Calculated properties

GdO4Sr (Cm) / TM (remark: doubtful: the cells may be in different spin or electronic states, so their differences needn't come from the stated change) / magnetic moment 1.00 μB/atom
Fe3Ge (Fm-3m), +3% biaxial strain in the (110) plane, other dimensions held / WC / magnetic moment 1.54 μB/atom [experimental value: unstrained Fe3Ge (Fm-3m): saturation moment per atom 1.323 μB (saturation magnetisation)]
FeI4Li (I-4) / HISS (remark: not the ground state) / magnetic moment 0.83 μB/atom
FeO3Sc (Amm2) / TM (remark: not the ground state) / magnetic moment 0.94 μB/atom
CrInO2 (R-3m) / vdW-DF-cx+U / magnetic moment 0.75 μB/atom
MnAgAu2S4 (I-42m) / PBEsol / magnetic moment 0.25 μB/atom
TiFeNiAl (F-43m), +4.5% biaxial strain in the (001) plane, other dimensions held / LAK (remark: doubtful) / magnetic moment 0.27 μB/atom
FeNi4 (Immm) / r2SCAN / magnetic moment 1.16 μB/atom [experimental value: Ni0.8Fe0.2 (alloy, Fm-3m): saturation moment per atom 1 μB]
K2VCl3F (Immm) / MS1 (remark: not the ground state) / magnetic moment 0.43 μB/atom
MnPtZr (P4/nmm) / MS2 (remark: not the ground state) / magnetic moment 1.49 μB/atom
Pt2Se4Te2Ti (P-3m1), uniaxial strain ε = -2% along [11-20] / PBEsol / magnetic moment 0.00 μB/atom
FeGaLa2O6 (R-3) / PBEsol+SOC (remark: not the ground state) / magnetic moment 0.50 μB/atom